Simulation summary

| compound | symmetry | system | functional | remark | result | expt. |
|---|---|---|---|---|---|---|
| cesium rubidium scandium fluoride (Cs2RbScF6) | Fm-3m | - | DFT-PBEsol | - | Poisson's ratio ν_H in the Hill approximation 0.334; isotropic aggregate V_P 3.498 km/s; isotropic aggregate V_S 1.745 km/s; Debye temperature (elastic) 213.7 K | - |
| intermetallic Nb6MnAl | Pm-3 | - | DFT-HSE06 | - | Poisson's ratio ν_H in the Hill approximation 0.369; isotropic aggregate V_P 5.775 km/s; isotropic aggregate V_S 2.630 km/s; Debye temperature (elastic) 346.3 K | - |
| scandium gallium nitride (Sc6Ga2N) | Fm-3m | - | DFT-r2SCAN | - | Poisson's ratio ν_H in the Hill approximation 0.231; isotropic aggregate V_P 6.189 km/s; isotropic aggregate V_S 3.662 km/s; Debye temperature (elastic) 454.4 K | - |
| NaH | Fm-3m | - | DFT-PBEsol | - | Poisson's ratio ν_H in the Hill approximation 0.170; isotropic aggregate V_P 5.940 km/s; isotropic aggregate V_S 3.746 km/s; Debye temperature (elastic) 512.1 K | - |
| intermetallic Ta7Ir | Pm-3 | - | DFT-PBEsol | - | Poisson's ratio ν_H in the Hill approximation 0.323; isotropic aggregate V_P 4.542 km/s; isotropic aggregate V_S 2.323 km/s; Debye temperature (elastic) 299.3 K | - |
| cadmium lead selenide (Cd3PbSe4) | Pm-3m | - | DFT (LDA) | - | Poisson's ratio ν_H in the Hill approximation 0.298; isotropic aggregate V_P 3.924 km/s; isotropic aggregate V_S 2.104 km/s; Debye temperature (elastic) 244.3 K | - |
| intermetallic Cr4AlGa | P4/nmm | - | DFT-r2SCAN | - | Poisson's ratio ν_H in the Hill approximation 0.265; isotropic aggregate V_P 7.210 km/s; isotropic aggregate V_S 4.076 km/s; Debye temperature (elastic) 584.7 K | - |
| BaIn3 | Pm-3m | - | DFT (LDA) | - | Poisson's ratio ν_H in the Hill approximation 0.250; isotropic aggregate V_P 3.248 km/s; isotropic aggregate V_S 1.875 km/s; Debye temperature (elastic) 203.2 K | - |
| antifluorite magnesium methanide | - | - | DFT-PBEsol | - | Poisson's ratio ν_H in the Hill approximation 0.162; isotropic aggregate V_P 9.051 km/s; isotropic aggregate V_S 5.749 km/s; Debye temperature (elastic) 794.7 K | - |
| intermetallic TaIr2 | Fd-3m | - | DFT-PBEsol | - | Poisson's ratio ν_H in the Hill approximation 0.308; isotropic aggregate V_P 5.063 km/s; isotropic aggregate V_S 2.669 km/s; Debye temperature (elastic) 354.9 K | - |
| hafnium antimonide (HfSb) | P213 | - | DFT-r2SCAN | - | Poisson's ratio ν_H in the Hill approximation 0.277; isotropic aggregate V_P 4.204 km/s; isotropic aggregate V_S 2.334 km/s; Debye temperature (elastic) 275.9 K | - |
| Cs2NaBiBr6 | Fm-3m | - | DFT-r2SCAN | - | Poisson's ratio ν_H in the Hill approximation 0.272; isotropic aggregate V_P 2.643 km/s; isotropic aggregate V_S 1.479 km/s; Debye temperature (elastic) 146.2 K | - |
| Ge7Si | P-43m | - | DFT-PBEsol | - | Poisson's ratio ν_H in the Hill approximation 0.221; theoretical Vickers hardness (H_v, empirical model) 7.438 GPa; isotropic aggregate V_P 5.282 km/s; isotropic aggregate V_S 3.160 km/s; Debye temperature (elastic) 368.4 K | - |
| Mo7Ru | Im-3m | - | HISS | - | Poisson's ratio ν_H in the Hill approximation 0.314; isotropic aggregate V_P 6.707 km/s; isotropic aggregate V_S 3.496 km/s; Debye temperature (elastic) 471.5 K | - |
| Rb2O | Fm-3m | on the lattice of K2O | AM05 | - | Poisson's ratio ν_H in the Hill approximation 0.357; isotropic aggregate V_P 3.890 km/s; isotropic aggregate V_S 1.833 km/s; Debye temperature (elastic) 219.6 K | - |
| SiGeO4 | I-4 | - | DFT-r2SCAN | doubtful: two programs disagree under PBEsol | Poisson's ratio ν_H in the Hill approximation 0.148 | - |
| WPtSe2Te2 | P-3m1 | - | vdW-DF-C09 | - | Poisson's ratio ν_H in the Hill approximation 0.259 | - |
| ZrBi | P213 | - | DFT-PBEsol | - | Poisson's ratio ν_H in the Hill approximation 0.281; isotropic aggregate V_P 4.039 km/s; isotropic aggregate V_S 2.230 km/s; Debye temperature (elastic) 257.3 K | - |
| barium tungsten gallium oxide (Ba2WGaO6) | Fm-3m | - | DFT-PBEsol | - | Poisson's ratio ν_H in the Hill approximation 0.286; isotropic aggregate V_P 5.959 km/s; isotropic aggregate V_S 3.262 km/s; Debye temperature (elastic) 463.4 K | - |
| fcc argon | Fm-3m | - | r2SCAN+D3(BJ) | - | Poisson's ratio ν_H in the Hill approximation 0.249 | Poisson's ratio = 0.27 (solid, 60 K, sonic) |
| potassium calcium mercury antimonide (KCaHgSb) | P-43m | with the lattice vectors of KBaHgSb | DFT-PBEsol | - | Poisson's ratio ν_H in the Hill approximation 0.165; isotropic aggregate V_P 2.428 km/s; isotropic aggregate V_S 1.538 km/s; Debye temperature (elastic) 154.5 K | - |
| Sn3SeTe2 | P-3m1 | on the lattice of Ge3SeTe2 | r2SCAN+rVV10 | - | Poisson's ratio ν_H in the Hill approximation 0.334 | - |
| PbNbS3 | Pm-3m | - | DFT-PBEsol | - | Poisson's ratio ν_H in the Hill approximation 0.387; isotropic aggregate V_P 4.626 km/s; isotropic aggregate V_S 1.983 km/s; Debye temperature (elastic) 238.6 K | - |
| intermetallic CoIn2 | Fm-3m | - | DFT-HSE06 | - | Poisson's ratio ν_H in the Hill approximation 0.296; isotropic aggregate V_P 4.334 km/s; isotropic aggregate V_S 2.335 km/s; Debye temperature (elastic) 289.6 K | - |
| A15 wolfram | - | - | DFT-PBEsol | - | Poisson's ratio ν_H in the Hill approximation 0.304; isotropic aggregate V_P 5.153 km/s; isotropic aggregate V_S 2.735 km/s; Debye temperature (elastic) 361.6 K | W (Im-3m): Poisson's ratio = 0.29 (wire), transverse speed of sound = 2.88 km/s, Debye temperature = 400 K (compiled low-temperature limit); W (Pm-3n): longitudinal speed of sound = 4.907 km/s (film, picosecond ultrasonics) |
| Al3BAs4 | Cm | with the lattice vectors of Ga3BAs4 | DFT-r2SCAN | doubtful: two programs disagree under PBEsol | Poisson's ratio ν_H in the Hill approximation 0.244 | - |
| Nb3Pd | Pm-3n | - | HISS | - | Poisson's ratio ν_H in the Hill approximation 0.311; isotropic aggregate V_P 5.963 km/s; isotropic aggregate V_S 3.122 km/s; Debye temperature (elastic) 403.4 K | - |
| intermetallic ZrCu4Cd | F-43m | - | DFT-HSE06 | - | Poisson's ratio ν_H in the Hill approximation 0.287; isotropic aggregate V_P 4.892 km/s; isotropic aggregate V_S 2.676 km/s; Debye temperature (elastic) 363.2 K | - |
| ScIn3N4 | P-43m | - | SG4 | - | Poisson's ratio ν_H in the Hill approximation 0.351; isotropic aggregate V_P 5.728 km/s; isotropic aggregate V_S 2.744 km/s; Debye temperature (elastic) 371.4 K | - |
| rubidium scandium ruthenium oxide (Rb2ScRuO6) | Fm-3m | - | DFT-PBEsol | - | Poisson's ratio ν_H in the Hill approximation 0.253; isotropic aggregate V_P 6.851 km/s; isotropic aggregate V_S 3.942 km/s; Debye temperature (elastic) 556.0 K | - |
| cubic potassium chlorostannate | - | - | AM05 | - | Poisson's ratio ν_H in the Hill approximation 0.272; isotropic aggregate V_P 2.661 km/s; isotropic aggregate V_S 1.490 km/s; Debye temperature (elastic) 159.5 K | - |
| intermetallic LaRuZn4 | F-43m | - | DFT-HSE06 | - | Poisson's ratio ν_H in the Hill approximation 0.320; isotropic aggregate V_P 4.329 km/s; isotropic aggregate V_S 2.226 km/s; Debye temperature (elastic) 288.7 K | - |